DFT results

1. Ru2CoNi2Al5 (P4mm), (110) surface, 4.2 Å film: HSE06 (remark: doubtful: it includes the strain energy of another functional's geometry) surface energy 2.34 J/m²
2. Ti2NbB4 (100) (Immm), 7.6 Å film: PBEsol WF 4.01 eV
3. SrMg3C8 (Cm): PET-OMat-S (machine-learned potential) volume per atom 14.0 Å³/atom
4. MgFe6Ge6 (P6/mmm): PBEsol volume per atom 12.9 Å³/atom [measured: volume = 13.76 Å³/atom (diffraction)]